MgAl2H8 (P-3m1): calculated and measured properties

Formation energy: calculated: PBE+D3(BJ) -0.013 eV/atom; DFT-LDA -0.137 eV/atom; SevenNet-0+D3(BJ) (machine-learned potential) -0.057 eV/atom; vdW-DF-cx -0.032 eV/atom; r2SCAN+D3(BJ) -0.075 eV/atom; r2SCAN+rVV10 -0.077 eV/atom; r2SCAN meta-GGA -0.078 eV/atom; PBEsol+D3(BJ) 0.007 eV/atom; rev-vdW-DF2 -0.074 eV/atom | measured: -96.6 kJ/mol, or -0.091 eV/atom (formation enthalpy, single crystal)
Lattice constant a: calculated: r2SCAN+D3(BJ) 5.189 Å; PBE+D3(BJ) 5.179 Å; rev-vdW-DF2 5.228 Å | measured: 5.199 Å (powder X-ray diffraction)
Density: calculated: PBE+D3(BJ) 1.088 g/cm³; rev-vdW-DF2 1.046 g/cm³; vdW-DF-cx 1.04 g/cm³; r2SCAN+D3(BJ) 1.077 g/cm³; r2SCAN meta-GGA 1.04 g/cm³; r2SCAN+rVV10 1.07 g/cm³ | measured: 1.1 g/cm³